Computed values

Within r2SCAN, Ir1 Si3 Y1 [I4mm] is found to have a formation energy from the elements of -0.83 eV per atom. Within r2SCAN, Ag4 O5 Te1(20-1) [C2/c] (remark: may be polar) is found to have a γ_surf of 0.60 J m⁻². Within HSE06, La4 O9 Zn3 [C2/c] is found to have a calculated direct band gap of 4.46 eV. Ca1 Cl1 Ga1 O2 [C2/m] was studied in r²SCAN+rVV10, where its calculated density equals 3.72 g/cm³, its energy above the convex hull of competing phases equals -5 meV/atom and its E_coh equals 5.04 eV per atom. RbNa5Bi2 [P3m1] was studied in r²SCAN+rVV10, where its volume equals 34.0 Å³ per atom. Sc4CoGe8 [Pmm2] was studied in PBEsol, where its K0 equals 94 GPa. Within r²SCAN+D4, S4 Ta1 Zr1(001) [P2/m] is found to have a γ_surf of 0.14 J m⁻². La8Ir8O23(CO) [Pm] (no spin) was studied in r2SCAN, where its calculated energy band gap equals 1.09 eV. Ge38BiSb7I8 [R3] was studied in HSEsol, where its calculated energy band gap equals 1.70 eV. Within B3LYP, Ca7Zn24PtO32 [P1] is found to have a calculated energy band gap of 2.61 eV. Within r2SCAN, Na1 Pt2 Zn4(100) [P42/mnm] is found to have a work function φ of 3.27 eV. As3 La1 Zn3 [Pnma] was studied in r²SCANh, where its calculated direct band gap equals 0.81 eV, its calculated band gap with SOC equals 0.60 eV, its calculated density equals 6.22 g/cm³ and its energy above the convex hull of competing phases equals -31 meV/atom. Within r2SCAN, Ca3 Co4 Ge4 [I-43m] is found to have a net magnetic moment μ of 0.00 μB per atom. Within DD-r²SCANH with spin-orbit coupling, Hf1 Mg6 O8 [Fm-3m] is found to have a calculated energy band gap of 8.07 eV. silicon diselenide [P21/c] (scheme: MBD, parts: layers) was studied in HSE06+TS (on r²SCAN+rVV10's structures), where its HSE06+TS exfoliation energy equals 15.6 meV/Å². Within r2SCAN, Ga2 Ir1 [Fm-3m] is found to have a volume of 16.9 Å³ per atom. Experimentally, Ga2 Ir1 (Cmcm) has a volume of 15.32 Å³/atom (diffraction).